When orthorhombic Zn₃CdCaSe₅ (space group Imm2) is calculated with optPBE-vdW, the calculated direct band gap is 1.053 eV.

When orthorhombic PbSbNO₂ (space group Ima2) is calculated with MACE-MPA-0+D3(BJ) (machine-learned potential), the atomic volume is 14 Å3/atom.

When Mg2ZnCd3Se4Te2 (space group Cm) is calculated with PET-OMAD-S (machine-learned potential), the E_form is -0.7 eV/atom.

We ran r²SCAN on orthorhombic ordered Sr₀.₂₅Ca₀.₇₅Te (space group Cmmm) and found that its static εr is 11.

When monoclinic MoSrO₄ (space group P2₁/m) is calculated with HSE06, the E_form is -2.5 eV/atom. Experiment gives MoSrO4 (I41/a) a formation enthalpy of -1548 kJ/mol (powder, 298.15 K, solution calorimetry).

When rhombohedral TlHF₂ (space group R-3m) (under uniaxial strain of -0.5% in the [0001] direction) is calculated with DD-r²SCANH, the calculated direct band gap is 7.675 eV.

When monoclinic PbSnSr₃Li₄N₆ (space group Cm) (lattice parameters set to Li₄Sr₃SnGeN₆ values) is calculated with HSE06, the calculated direct band gap is 2.335 eV.

When cubic GaSr₃O (space group Pm-3m) is calculated with HSE06, the atomic volume is 27 Å3/atom.